Calculations on Cu3Ti-type Cu₃Sn ((001) in-plane biaxial strain of +1.5%) with RPBE yield a density of states within about 0.2 eV of the Fermi energy of 0.246 states/eV per atom.

Calculations on Pt₃RhAl₄ (R3) with PET-OMat-S (machine-learned potential) yield a bulk modulus B_0 of 183 GPa.

Calculations on La2CrC4 (Ibam) with DFT (PBE) yield a total magnetic moment per atom of 0.00 μB per atom.

Calculations on V₂MnRu (P4/mmm) (in the unit cell of V₂MnCo) with DFT (r2SCAN) yield a density of states within about 0.2 eV of the Fermi energy of 0.656 states/eV per atom and an average Fermi velocity of 3.600 10⁵ m/s.

Calculations on CsAu₃S₂ (P3̄m1) with DFT (PBE) yield a ΔE_f of -0.51 eV/atom.

Calculations on ZrPtGe (F4̄3m) with DFT (PBE) yield a min. optical phonon freq. at Γ (imag. as negative) of 170.5 cm⁻¹, a one-third of the trace of the high-frequency dielectric tensor of 17.81, a long-wavelength refractive index n_∞ averaged over polarisation directions of 4.220 and a double refraction (n_e − n_o) of 0.000.

With PW91, we obtain for RuCoSi₂ (P4/mmm) a volume of 11.9 Å^3/atom.

With PET-MAD-S 1.6 (machine-learned potential), we obtain for LaPd₃Se₄ (Pm3̄n) a min. optical phonon freq. at Γ (imag. as negative) of 12.48 cm⁻¹.

With DFT (PBEsol), we obtain for ZrMoTi₂Si₄ (Pmmm) a density of states within about 0.2 eV of the Fermi energy of 0.557 states/eV per atom.

With HSE06@PBE, we obtain for MgCd₂ZnS₄ (P3m1) (in the unit cell of MgCd₂ZnSe₄) a calculated E_gap of 2.24 eV.

With SevenNet-l3i5 (machine-learned potential), we obtain for Fe₂CoGa (Fm3̄m) a volume of 12.0 Å^3/atom. Experimentally, Fe2CoGa (Fm-3m) has a volume of 11.99 Å³/atom (diffraction).

Calculations on tungsten diarsenide (WAs₂) (P6₃/mmc) with DFT (PBEsol) (remark: doubtful) yield a single-crystal elastic constant C44 of 54.41 GPa, a Hill-averaged Poisson ratio of 0.313, a longitudinal sound speed in the polycrystalline material of 4.333 km s⁻¹, a transverse elastic wave velocity in the polycrystal of 2.259 km s⁻¹ and a Debye temperature Θ_D from the average sound velocity of 280.9 K.